[PBE] TaNb5N6 (Pmm2), O substituting for N (site 4 of 4), 1 in 12 (remark: doubtful: it includes the strain energy of another functional's geometry): energy of substitution = -0.7 eV
[PBE+D3(BJ)] monoclinic AlPO4 (P21, monoclinic), (001)-oriented surface, 4.5 Å thin film: theoretical Eg^dir = 5.742 eV
[r²SCAN] rhombohedral TaSiC2 (R3m, rhombohedral), (11-20)-oriented surface, 6.4 Å thin film: E_vac − E_CBM = 4.0 eV
[r²SCAN] cubic ZrSrBaGeO6 (F-43m, cubic), K_{Ba} defect, 1 of 4 replaced: energy of substitution = 4.6 eV
[r2SCAN+D3(BJ)] ordered GaSe0.625S0.375, V_{Ga}^0 defect (site 1 of 8) in a sheet, 32-atom cell, chemical potentials of the pure elements (remark: doubtful: it includes the strain energy of another functional's geometry): formation energy = 3.0 eV
[LDA] orthorhombic Ta3N5, (001)-oriented surface, 15.4 Å thin film: IP = 4.8 eV [lab value: Ta3N5 (orthorhombic, Cmcm): ionisation energy 6.2 eV (nanostructure, UPS)]
[PET-OMat-S (machine-learned potential)] monoclinic ordered Hf0.5Ti0.5Si (P21/m, monoclinic): enthalpy of formation = -0.8 eV atom⁻¹
[PET-OMat-S (machine-learned potential)] cubic Si4Ge3C (P-43m, cubic): polycrystalline shear wave velocity = 3.625 km s⁻¹, elastic Debye temperature θD = 454.3 K
[PBE] TaWGe2Si2 (C2/m), (100) surface, 8.2 Å film: surface energy γ = 1.7 J m-2
[LDA] trigonal AlGa2As3 (aluminum gallium arsenide) (P3m1, trigonal), (11-20)-oriented surface, 8.0 Å thin film (remark: doubtful: it includes the strain energy of another functional's geometry): surface energy γ = 0.8 J m-2
[PBEsol] orthorhombic IrPdGe2 (iridium palladium germanide) (Pmc21, orthorhombic), (010)-oriented surface, 18.6 Å thin film: density of states N(E) averaged over approximately EF ± 0.2 eV = 0.216 states/eV per atom
[PBE+D3(BJ)] rutile GeO2 (P42/mnm, tetragonal): theoretical electronic band gap = 1.6 eV [lab value: band gap 4.68 eV (rutile)]
[r2SCAN+D3(BJ)-ATM] TaW7N8 (Pm), Bi substituting for W (site 1 of 7), 1 in 14 (remark: doubtful: it includes the strain energy of another functional's geometry): energy of substitution = -0.1 eV
[r²SCAN] cubic PbCl2 (lead chloride) (Fm-3m, cubic), Cu_{i}^0 defect, in the chlorine-rich limit, using a cell of 24 atoms: formation energy = 2.4 eV
[PET-OMAD-S+D3(BJ) (machine-learned potential)] monoclinic ZrHfS2Se2 (Pm, monoclinic), Hf_{i}^0 defect, 24-atom cell, chemical potentials of the pure elements: formation energy = -1.8 eV
[r²SCAN] tetragonal LaIrGe3 (lanthanum iridium germanide) (I4mm, tetragonal), Si_{Ge} defect (4-fold site), 6.67% Si doping: density of states N(E) averaged over approximately EF ± 0.4 eV = 0.286 states/eV per atom